Crystal, Symmetry, System, Theory, Result, experiment
SnCa3, "Pm-3m, No. 221", -, r2SCAN-L, mean density of states in a window of roughly ±0.2 eV centred on E_F 0.525 states/eV per atom, -
Al3Ti4, "P6/mmm, No. 191", -, DFT (LDA), mean density of states in a window of roughly ±0.2 eV centred on E_F 0.599 states/eV per atom, -
Pd5Zr, "Cmmm, No. 65", -, mBEEF, mean density of states in a window of roughly ±0.2 eV centred on E_F 0.413 states/eV per atom, -
HfTe2, "P6_3mc, No. 186", -, LDA (VWN), mean density of states in a window of roughly ±0.2 eV centred on E_F 0.298 states/eV per atom, -
Mo4Ta, "I4/m, No. 87", (001)-plane biaxial strain: +1.2%, DFT-PBEsol, mean density of states in a window of roughly ±0.2 eV centred on E_F 0.495 states/eV per atom; E(ε) − E(0) 7.436 meV/atom; mean in-plane stress (negative in compression) 6.080 GPa, -
Fe3SnGe2, "P6/mmm, No. 191", -1.5% uniaxial strain parallel to [11-20], HISS, "mean density of states in a window of roughly ±0.2 eV centred on E_F 0.257 states/eV per atom; spin polarisation in the vicinity of the Fermi level 4.91 %; largest single-site spin moment (m_max) 2.945 μ_B; E(ε) − E(0) 2.367 meV/atom; uniaxial stress (+ tensile, − compressive) -3.222 GPa", -
RuMo, "P-6m2, No. 187", -, optPBE-vdW, mean density of states in a window of roughly ±0.2 eV centred on E_F 0.945 states/eV per atom; average Fermi velocity 4.934 10⁵ m/s; ħω_p (directional average) 7.122 eV; unscreened plasma energy in the basal plane 7.448 eV; Drude ħω_p (c-axis component) 6.420 eV; ρ_0λ averaged over transport directions 6.025 10⁻¹⁶ Ω m², -
fcc Ag, -, +1.6% uniaxial strain parallel to [111], SCAN, mean density of states in a window of roughly ±0.2 eV centred on E_F 0.255 states/eV per atom; average Fermi velocity 14.73 10⁵ m/s; ħω_p (directional average) 9.334 eV; unscreened plasma energy in the basal plane 9.357 eV; Drude ħω_p (c-axis component) 9.287 eV; ρ_0λ averaged over transport directions 8.480 10⁻¹⁶ Ω m², "unstrained Ag (Fm-3m): plasma energy = 9 eV (approximate, Drude plasma energy), plasma energy = 9.2 eV (Drude fit with constant interband permittivity), plasma energy = 8.9 eV (Drude fit to optical data)"